FeCu3 [P4/mmm] by SevenNet-l3i5 (machine-learned potential) => elastic stiffness constant C44 72.00 GPa, Hill-averaged Poisson ratio 0.384, isotropic aggregate VP 5.384 km s⁻¹, transverse sound velocity vt of the polycrystalline aggregate 2.339 km s⁻¹, Debye temperature (elastic) 344.0 K
Co4Cu3 [No. 156] by MACE-MPA-0 (machine-learned potential) => elastic stiffness constant C44 51.57 GPa
Ga2AsBi [No. 156] by LDA (remark: doubtful) => elastic stiffness constant C44 23.42 GPa, Hill-averaged Poisson ratio 0.330, isotropic aggregate VP 3.538 km s⁻¹, transverse sound velocity vt of the polycrystalline aggregate 1.784 km s⁻¹, Debye temperature (elastic) 199.1 K
TaW2C3 [No. 187] by PET-OMat-S (machine-learned potential) => elastic stiffness constant C44 204.7 GPa, Hill-averaged Poisson ratio 0.235, isotropic aggregate VP 6.545 km s⁻¹, transverse sound velocity vt of the polycrystalline aggregate 3.852 km s⁻¹, Debye temperature (elastic) 573.6 K
Mg2Ag [No. 139] by SevenNet-0 (machine-learned potential) => elastic stiffness constant C44 26.83 GPa, Hill-averaged Poisson ratio 0.366, isotropic aggregate VP 4.078 km s⁻¹, transverse sound velocity vt of the polycrystalline aggregate 1.877 km s⁻¹, Debye temperature (elastic) 232.5 K
LuTlAsCl [No. 160] by SevenNet-0+D3(BJ) (machine-learned potential) => elastic stiffness constant C44 11.97 GPa, Hill-averaged Poisson ratio 0.328
CoNiAl2 [I4/mmm] by PET-OMat-S (machine-learned potential) => elastic stiffness constant C44 126.6 GPa
BaSrAu10 [No. 191] by PET-OMat-S (machine-learned potential) => elastic stiffness constant C44 20.98 GPa, highest Γ-point phonon frequency of the simulation cell 168.1 cm-1, Hill-averaged Poisson ratio 0.394, isotropic aggregate VP 2.793 km s⁻¹, transverse sound velocity vt of the polycrystalline aggregate 1.166 km s⁻¹, Debye temperature (elastic) 139.3 K
Co [No. 225] by r2SCAN => elastic stiffness constant C44 172.3 GPa, largest on-site spin moment 1.873 μ_B, Hill-averaged Poisson ratio 0.274, isotropic aggregate VP 6.386 km s⁻¹, transverse sound velocity vt of the polycrystalline aggregate 3.563 km s⁻¹, Debye temperature (elastic) 533.9 K [measured: C44 92 GPa (298 K), Poisson's ratio 0.337 (β (fcc), 298 K), Debye temperature 410 K (cubic); Co (P63/mmc): longitudinal speed of sound 5.73 km/s (polycrystal), transverse speed of sound 3.1 km/s (293 K); Co (cubic close-packed (fcc), nanocrystalline, Fm-3m): ordered moment 1.8 μB (film, 21.6 nm, for Co, 300 K, SQUID magnetometry)]
Cs2HF [No. 166] by PET-MAD-S 1.6 (machine-learned potential) => elastic stiffness constant C44 13.07 GPa, Hill-averaged Poisson ratio 0.257, isotropic aggregate VP 2.583 km s⁻¹, transverse sound velocity vt of the polycrystalline aggregate 1.477 km s⁻¹, Debye temperature (elastic) 158.5 K
CoZnTe2 [No. 160] by MACE-MPA-0 (machine-learned potential) => elastic stiffness constant C44 16.69 GPa, Hill-averaged Poisson ratio 0.319, isotropic aggregate VP 3.289 km s⁻¹, transverse sound velocity vt of the polycrystalline aggregate 1.696 km s⁻¹, Debye temperature (elastic) 189.4 K
NbPO5 [No. 129] by MACE-MPA-0 (machine-learned potential) => elastic stiffness constant C44 38.50 GPa, Hill-averaged Poisson ratio 0.258, isotropic aggregate VP 6.595 km s⁻¹, transverse sound velocity vt of the polycrystalline aggregate 3.768 km s⁻¹, Debye temperature (elastic) 532.7 K
hexagonal perovskite RbNiCl3 by r2SCAN+rVV10 => elastic stiffness constant C44 2.87 GPa, largest on-site spin moment 1.592 μ_B, Hill-averaged Poisson ratio 0.338 [measured: ordered moment 1.6 μB (for Ni, extrapolated to 0 K)]
Ti3Cr2N5 [No. 166] by MACE-MPA-0 (machine-learned potential) (remark: not the ground state) => elastic stiffness constant C44 138.6 GPa
In3Ga2P5 [No. 119] by PET-OMAD-S (machine-learned potential) => elastic stiffness constant C44 44.42 GPa
Ge4SnSiN8 [No. 160] by PET-MAD-S 1.6 (machine-learned potential) => elastic stiffness constant C44 154.6 GPa, highest Γ-point phonon frequency of the simulation cell 849.2 cm-1, mixing enthalpy with respect to R3m Ge2SiN4 and R3m Ge2SnN4 49.84 meV atom⁻¹